Crystal; Space group; System; Method; Remark; Result; expt.
Pb3MgSe2Te2; R3m; on the lattice of Pb3CdSe2Te2; r2SCAN; without LO-TO splitting; highest zone-center phonon 207 cm⁻¹; -
Al4CdZnO8; No. 12; -; r2SCAN; doubtful; hole mass (harmonic mean over directions) 1.704 m_e; -
GeBi2Te4; No. 166; -1% uniaxial strain parallel to [0001]; r2SCAN+rVV10; -; "lattice constant a 4.342 Å; lattice constant c 41.55 Å; density 7.348 g/cm³; mean distance to the nearest neighbour 3.027 Å; shortest distance from Bi to its first shell of neighbours 3.050 Å; longest distance from Bi to its first shell of neighbours 3.256 Å"; "unstrained GeBi2Te4 (R-3m): a = 4.328, c = 41.358 Å (powder XRD); unstrained GeBi2Te4 (trigonal, R-3m): density = 7.512 g/cm³ (calculated from X-ray cell)"
IrTaHf2O8; No. 35; -; PET-OMAD-S (machine-learned potential); -; lowest optical phonon at the zone centre (negative if imaginary) 58.20 cm⁻¹; -
SnAg2Ni2Sb; No. 99; lattice fixed to that of Ag2Au2SnSb; r2SCAN; -; density of states within about 0.2 eV of the Fermi level 0.591 states/eV per atom; -
Rb3InH6; Fm-3m; on the lattice of Rb3RhH6; r2SCAN; without LO-TO splitting; highest zone-center phonon 1685 cm⁻¹; -
NaAuSe2; C2/m; -; HSE06; doubtful: it includes the strain energy of another functional's geometry; formation energy -0.5 eV per atom; -
AlB2; P6/mmm; -; SOGGA; -; lowest optical phonon at the zone centre (negative if imaginary) 314.3 cm⁻¹; -